Q: What does LDA give for ZrPd2Au (I4/mmm, #139)?
A: The atomic volume is 15.9 A^3/atom.

Task: estimate the MS-PBEl result for VNbC2 (Pmm2).
Answer: atomic volume 10.4 A^3/atom

Q: What does OFR2 give for MoCo2Au2 (P-3m1)?
A: The atomic volume is 14.4 A^3/atom.

Q: What does PET-MAD-S 1.6 (machine-learned potential) give for Rh (P63/mmc, #194)?
A: The atomic volume is 13.8 A^3/atom.
When Rh (Fm-3m) is measured, the volume is 13.75 Å³/atom (diffraction).

Task: estimate the r2SCAN result for RbGaPH (P3m1).
Answer: atomic volume 21.3 A^3/atom

Q: What does SevenNet-0 (machine-learned potential) give for CaPdF6 (Fm-3m)?
A: The atomic volume is 18.5 A^3/atom.
Measurements on CaPdF6 (R-3) find a volume of 14.18 Å³/atom (diffraction).

Q: What does r2SCAN give for ordered AlP0.25As0.75 (R3m, #160) (P = 2 GPa)?
A: The atomic volume is 21.7 A^3/atom.

Q: What does WC give for Mg2C3 (C2/m, #12) ((100) in-plane biaxial strain of +3%)?
A: The atomic volume is 11.4 A^3/atom.

Task: estimate the BLYP result for NaRhF6 (R-3, #148).
Answer: atomic volume 15.2 A^3/atom

Q: What does r2SCAN give for Nb4CuGa (I422)?
A: The atomic volume is 16.5 A^3/atom.

Task: estimate the HSE06 result for ordered Pd4Te0.5S0.5 (P-4, #81).
Answer: atomic volume 15.9 A^3/atom

Q: What does OFR2 give for Sr3MgO (Pm-3m, #221)?
A: The atomic volume is 29.3 A^3/atom.